First-principles data

Crystal  Space group  observed  Method  Volume per atom [A^3/atom]
orthorhombic Ca2AcCuS4  Cmcm, No. 63  -  r2SCAN  22.7
Cd2Al2Se5  P21  -  r²SCAN+rVV10  25.8
Sc5In  Cmmm  -  r2SCAN  23.9
triclinic C17H17FO2  P-1, No. 2  -  r²SCAN+rVV10  8.7
hexagonal AcAl2  P6/mmm, No. 191  -  r2SCAN  28.1
monoclinic Gd(NO3)3  P21/c, No. 14  -  r²SCAN+rVV10  12.5
BaNi2Rh  Pmmn  -  r2SCAN  20.7
tetragonal Ta2VSi2  P4/mbm, No. 127  -  r2SCAN  14.8
orthorhombic Y2AgGe  Amm2, No. 38  -  r2SCAN  24.2
Ag2Te2Se3  P-1  -  r²SCAN+rVV10  25.3
monoclinic NaAm3Ti2Sb2O14  C2/m, No. 12  -  r2SCAN  12.6
cubic TaVMoFe  F-43m, No. 216  -  r2SCAN  14.6
monoclinic Ti6GaAl5  P2/m, No. 10  -  r2SCAN  16.0
LaY12Co6  Im-3  -  r2SCAN  25.6
LiAgYCl5  C2/c  -  r²SCAN+rVV10  24.9
KCdBr2Cl  P21/m  -  r²SCAN+rVV10  29.7
orthorhombic CdGaCrO4  Imma, No. 74  -  r²SCAN+U  11.4
HgTl4OSe  P21/m  -  r²SCAN+rVV10  27.7
hexagonal SrPdCu4  P-6m2, No. 187  -  r2SCAN  16.2
tetragonal La2Pt4Ga3Sb  P-4m2, No. 115  -  r2SCAN  20.4
orthorhombic NiAuIn  Imma, No. 74  -  r2SCAN  18.3
Pb(OH)I  Pnma  volume 21.56 Å³/atom (diffraction)  r2SCAN  22.1
tetragonal Sr2Ag4In3Al  P-4m2, No. 115  -  r2SCAN  24.5
Sc2Pd2Au  P4/mbm  -  r2SCAN  18.1
tetragonal Sr5Au2Bi  I4/mcm, No. 140  -  r2SCAN  35.1
tetragonal Ta2RuB2  P4/mbm, No. 127  -  r2SCAN  11.8
trigonal Ba3NiRuSbO9  P-3m1, No. 164  -  r²SCAN+U  13.9
monoclinic KSrInAs2  C2/m, No. 12  -  r²SCAN+rVV10  31.5
orthorhombic Ca2MnSb2  Cmc21, No. 36  -  r²SCAN+rVV10  28.7
cubic Cs2LiBiF6  Fm-3m, No. 225  -  r2SCAN  17.6
orthorhombic PdPtZn6  Fmmm, No. 69  -  r2SCAN  14.1
Ca2CoNi3Ge4  P-4m2  -  r2SCAN  16.1